Computed values

CsBe2BO3F2 [R32] by r2SCAN+D3(BJ) → atomic volume 13.4 A^3/atom [lab value: volume 13.58 Å³/atom (293 K, diffraction)]
Sr3HfZr2O9 (strontium hafnium zirconium oxide) [Cmmm] by SevenNet-l3i5 (machine-learned potential) → atomic volume 14.6 A^3/atom
cubic PbTiO3 [Pm-3m], under 4 GPa pressure by GGA-PBEsol → atomic volume 11.8 A^3/atom [lab value: PbTiO3 (P4mm) at ambient pressure: volume 12.62 Å³/atom (298 K, diffraction)]
TaSbO5 [Pm], under biaxial strain of -1.5% in the (001) plane by SevenNet-l3i5 (machine-learned potential) → atomic volume 13.8 A^3/atom
Cs2Se (cesium selenide) [P6_3/mmc], under 2 GPa pressure by r²SCAN → atomic volume 38.0 A^3/atom
intermetallic IrAgCuAl9 [P4mm], under biaxial strain of +2.25% in the (001) plane by GGA-PBE → atomic volume 16.0 A^3/atom
Mg3MnO4 [C2/m], -0.75% uniaxial strain along [001] by GGA-PBEsol → atomic volume 9.6 A^3/atom
ilmenite-type MnSnO3 [R-3] by r²SCAN → atomic volume 12.1 A^3/atom [lab value: volume 12.02 Å³/atom (diffraction)]
ordered SnS0.4Se0.6 [R-3m], uniaxially strained by -3% along [100] by GGA-PBE → atomic volume 26.3 A^3/atom
SiC7 [P-43m] by GGA-PBE → atomic volume 6.9 A^3/atom
intermetallic Li2LaPb [Fm-3m] by GGA-PBE → atomic volume 22.7 A^3/atom
Co3NiSi4 (cobalt nickel silicide) [R3], under 3 GPa pressure by CHGNet 0.3.0 (machine-learned potential) → atomic volume 10.8 A^3/atom
CdI2-type PdTe2, uniaxially strained by -1% along [1-100] by GGA-PBEsol → atomic volume 23.9 A^3/atom [lab value: unstrained PdTe2 (P-3m1): volume 23.90 Å³/atom (113 K, diffraction)]
TaWCo6 [P4/mmm], -2.4% uniaxial strain along [110] by EAM (force field) → atomic volume 12.2 A^3/atom
PbTiCSn [P3m1], at 4 GPa by rev-vdW-DF2 → atomic volume 20.3 A^3/atom
pseudobrookite-type MgTi2O5 by SevenNet-l3i5 (machine-learned potential) → atomic volume 11.7 A^3/atom [lab value: volume 11.37 Å³/atom (diffraction)]